Calculated properties

Cu₂GeHgS₃Se in Cm, #8 by r2SCAN => shear modulus μ 28 GPa, E 74 GPa
CuFeO3 in R-3 by r2SCAN+U (remark: without scattering by spins) => a-axis lattice thermal conductivity κ_lat at room temperature (r2SCAN+U, phonon BTE) 14.63 W/m-K, b-axis κL at room temperature from the phonon BTE with r2SCAN+U 14.63 W/m-K, r²SCAN+U Boltzmann transport lattice thermal conductivity κ_lat along [001] at room temperature 16.39 W/m-K, maximum directional κL at room temperature from the r2SCAN+U phonon Boltzmann transport equation 16.39 W/m-K, r2SCAN+U BTE mean phonon thermal conductivity at room temperature neglecting phonon-isotope scattering 15.31 W/m-K
S₂Sc₃Se₂ in C2/m, #12 by PBEsol => intrinsic (phonon-limited) resistivity along the easy transport direction at room temperature 23.34 micro-ohm cm, ratio of the resistivity along the least conductive direction to that along the most conductive 1.65, phonon contribution to the electrical resistivity at 77 K (Ziman formula) 3.32 micro-ohm cm, temperature coefficient of the phonon-limited resistivity at room temperature 0.384 % per K, electron momentum relaxation time at room temperature (Drude model) 14.9 fs, plasma frequency (PBEsol) 3.38 eV
CdCu₂GeS₂Te₂ in C2, #5 by strained cells' levels (r2SCAN, without spin-orbit coupling) => electron deformation potential 6.0 eV
Cu₂GeSe₄Sr in Ama2, #40 by r2SCAN => r2SCAN phonon thermal conductivity in the a direction at room temperature from Boltzmann transport theory 1.44 W/m-K, component of the lattice thermal conductivity tensor along b at room temperature (DFT-r2SCAN, BTE) 1.00 W/m-K, κL along c at room temperature (r2SCAN-BTE) 1.49 W/m-K, Λ50 at room temperature (phonon BTE, r2SCAN) 30.8 nm, isotropic average of the lattice thermal conductivity tensor at room temperature without isotopic disorder (phonon Boltzmann equation, r2SCAN meta-GGA) 1.32 W/m-K, four-phonon (4ph) share of scattering among the phonons responsible for heat transport at room temperature from the Peierls–Boltzmann equation in r2SCAN 6.8 %
KNa2P in Pmmn by HSE06 => computed minimum direct band gap 0.94 eV
(011̄5)-oriented Ca₂Pd₃ surface in R3̄m, #166 by r2SCAN+rVV10 => surface energy σ 0.79 J m⁻²
Mo7Tc in Im-3m, (411) surface by r2SCAN => surface energy σ 3.28 J m⁻²
ClSeTi in Pnma, #62 by r2SCAN+D4 => mean atomic volume 22.2 A^3/atom
ordered Mg₀.₂Zn₀.₈Se in P3m1, #156 by G0W0 with the Wannier-Mott model (from r2SCAN) (remark: with the binding by the Wannier-Mott model) => computed optical band gap (G0W0-BSE) 2.78 eV, energy of the lowest-lying direct excitonic state at the G₀W₀+BSE level 2.78 eV
2H-MoTe₂ by r2SCAN with independent particles and HSE06's gap, where absorption reaches 1 per μm (remark: by direct transitions alone, 0.31 eV above the indirect gap) => optical absorption edge taken at α = 1 μm⁻¹ 1.44 eV
Be₂CuGaTe₄ in I4̄2m, #121 by r2SCAN => largest principal value of the r2SCAN BTE lattice thermal conductivity tensor at room temperature 20.80 W/m-K
Cu₃Rh₂ in R3̄m, #166 by r2SCAN+rVV10 => incompressibility 211 GPa
(111)-oriented LaMnO₆SbSr surface in Pc, #7 by r2SCAN => surface energy σ 0.93 J m⁻²
(221)-oriented AlGd₃O₆ surface in Cmc2₁, #36 by r2SCAN (remark: may be polar) => surface energy σ 1.26 J m⁻²
CaPd₅Si in P4/mmm, #123 by r2SCAN => mean atomic volume 16.3 A^3/atom
Sc₂SeSi in I4₁/amd, #141, temperature: 600 by Boltzmann equation in r2SCAN => mean relative spectral width of the phonon modes at 600 K from Boltzmann transport theory at the r²SCAN level 1.44 %
chalcopyrite MgSnAs2 in I-42d by HSE06 => computed minimum direct band gap 1.30 eV
BCu₂InSe₄ in I4̄, #82 by MPB, on r2SCAN with the gap of HSE06 => minimum pitch between two waveguides at 1550 nm 1283 nm
Dy3CrO6 in R-3 by r2SCAN => E_f -3.54 eV atom⁻¹
rock-salt SbY by Meep, on r2SCAN+rVV10 => WGP extinction ratio at 193 nm 20.6 dB, wire-grid polarizer transmittance at 193 nm 28 %
Cu₄FeLiO₈ in F4̄3m, #216 by r2SCAN+U => computed VBM–CBM gap 0.77 eV
Cu₂HgNd₂ in Cmmm, #65 by r2SCAN (remark: 4f moments left out) => net magnetic moment μ 0.00 μB/atom
CoO₇P₂ in P2₁/c, #14 by r2SCAN+U => mean atomic volume 11.4 A^3/atom
(101)-oriented trirutile O₆Ta₂Zn surface by r2SCAN+rVV10 => surface energy σ 1.47 J m⁻²
MgZn7O8 in P3m1 by r2SCAN+rVV10 => shear modulus μ 41 GPa, E 113 GPa
(201)-oriented B₂Fe₅ surface in C2/c, #15 by r2SCAN+rVV10 => WF 4.70 eV
MgAg2In in Fm-3m by r2SCAN => computed VBM–CBM gap 0.00 eV
F₁₆Mn₇ in R3̄, #148 by HSE06 => computed minimum direct band gap 1.47 eV
pyrochlore Lu₂O₇V₂ by r2SCAN+U with the gap of HSE06, with independent particles => film extinction coefficient at 193 nm 0.75, optical constant n of the film at a wavelength of 193 nm 2.12
Ba3Sn2O7 in I4/mmm by r2SCANh => net magnetic moment μ 0.00 μB/atom
CMo₂PrSi₂ in P4/mmm, #123 by r2SCAN+rVV10 => mean atomic volume 16.1 A^3/atom; vs experiment: volume 16.01 Å³/atom (295 K, diffraction)